Simulation summary

With HSE06@PBE, we obtain for cubic perovskite HgCsF3 (biaxially strained by +2.4% in the (001) plane, cell otherwise fixed) a computed bandgap energy of 2.51 eV.
Calculations on Zr2Ge2PI (space group P4mm, No. 99) with r2SCAN yield a computed bandgap energy of 0.00 eV.
With HSE06@PBE, we obtain for WMoSe2Te2 (space group P3m1) (+2% biaxial strain in the (0001) plane, other dimensions held) (remark: doubtful: the step to a band edge, which was taken from another method's bands, may not hold here) a computed bandgap energy of 0.96 eV.
Calculations on Zr3Ge3N8 (space group R3, No. 146) with HSE06@PBE yield a computed bandgap energy of 2.23 eV.
With PBEsol, we obtain for Ge3Si11 (space group R3m) (+1% uniaxial strain along [0001]) a computed bandgap energy of 0.19 eV.
With PBE, we obtain for Ga2WB2 (space group Imm2, No. 44) a computed bandgap energy of 0.00 eV.
With GW (G0W0 from PBE), we obtain for InLiO2 (space group R-3m, No. 166) a computed bandgap energy of 3.88 eV. When InLiO2 (tetragonal, I41/amd) is measured, the band gap is 4.0 eV (powder, UV-vis diffuse reflectance).
With PBE, we obtain for cubic AlCs3F6 (uniaxial ε_[111] = +2%, ε_⊥ = 0) a computed bandgap energy of 6.13 eV.
With GW (G0W0 from PBEsol), we obtain for wurtzite MgTe a computed bandgap energy of 3.69 eV. When it is measured, the band gap is 3.49 eV (β, wurtzite, direct).
With HSE06, we obtain for ordered Al0.75Ga0.25As (space group P-43m, No. 215) a computed bandgap energy of 1.83 eV. In experiments on Al0.75Ga0.25As (alloy, F-43m), the band gap is 2.0 eV (300 K, indirect, Schottky barrier photoresponse).
With SCAN, we obtain for HgZn5S4Se2 (space group Cm) (+1.5% biaxial strain in the (001) plane) a computed bandgap energy of 1.25 eV.
With PBE, we obtain for an atomically thin sheet of CdBr2 a computed bandgap energy of 3.21 eV.